HSE06 gives a germanium-on-bismuth substitution (GeBi) (site 3 of 4) in Ta2Bi4O11 (space group No. 2) (1 in 8) (remark: doubtful) a calculated maximum gap around the Fermi energy of 2.005 eV. HISS predicts that a mercury-on-indium substitution (HgIn) (site 3 of 4) in Sn3In4O12 (space group No. 1) (1 in 8) (remark: doubtful: the cell isn't fully relaxed) has a calculated maximum gap around the Fermi energy of 2.130 eV, a calculated energy gap between occupied and unoccupied states of 2.130 eV, a net spin magnetization integrated over the cell of 1 Bohr magnetons and a max. atomic spin moment ms of 0.309 Bohr magnetons. Experiment gives Sn3In4O12 (R-3) an optical gap of 3.5 eV (rough estimate from transmission spectrum, degenerate n-type sputtered film, optical transmission). r2SCAN+rVV10 predicts that Ca5SrSe6 (space group No. 12) has a calculated maximum gap around the Fermi energy of 2.471 eV and a calculated energy gap between occupied and unoccupied states of 2.471 eV. PBEsol gives neutral vanadium on the iodine site (next to 1 Cd and 2 V) in a sheet of CdVI4 (36-atom cell) (remark: doubtful) a calculated maximum gap around the Fermi energy of 0.213 eV and a calculated energy gap between occupied and unoccupied states of 0.213 eV. GFN1-xTB (tight binding) gives Ta substituting for W in a sheet of WSe2 (1 in 12) a calculated maximum gap around the Fermi energy of 2.063 eV and a calculated energy gap between occupied and unoccupied states of 0.000 eV. DD-r2SCANH gives BaKSb (space group No. 157) a calculated maximum gap around the Fermi energy of 1.604 eV and a calculated energy gap between occupied and unoccupied states of 1.604 eV. HSE06 gives a carbon-on-sulfur substitution (CS) (4-fold site) in AlAgS2 (space group No. 156) (1 in 18) a calculated maximum gap around the Fermi energy of 1.146 eV, a calculated energy gap between occupied and unoccupied states of 0.000 eV, a net spin magnetization integrated over the cell of 2 Bohr magnetons and a max. atomic spin moment ms of 0.520 Bohr magnetons. When undoped AlAgS2 (I-42d) is measured, the band gap is 3.13 eV (single crystal, room-temperature gap). LDA predicts that Ga2MgSiN4 (space group No. 121) has a calculated maximum gap around the Fermi energy of 2.848 eV and a calculated energy gap between occupied and unoccupied states of 2.848 eV. HSE06 predicts that a phosphorus-on-sulfur substitution (PS) in Cu2MgSiS2Se2 (space group No. 5) (1 in 8) has a calculated maximum gap around the Fermi energy of 2.011 eV and a calculated energy gap between occupied and unoccupied states of 0.000 eV. MS-B86bl gives MoW3S7Se (space group No. 6) a calculated maximum gap around the Fermi energy of 0.986 eV and a calculated energy gap between occupied and unoccupied states of 0.986 eV. r²SCAN gives HgMnO3 (space group R-3) a calculated maximum gap around the Fermi energy of 1.354 eV and a calculated energy gap between occupied and unoccupied states of 1.354 eV. HSE06 gives a lead-on-gallium substitution (PbGa) (4-fold site) in Ga3K (space group No. 22) (1 in 18) a calculated maximum gap around the Fermi energy of 0.363 eV and a calculated energy gap between occupied and unoccupied states of 0.000 eV.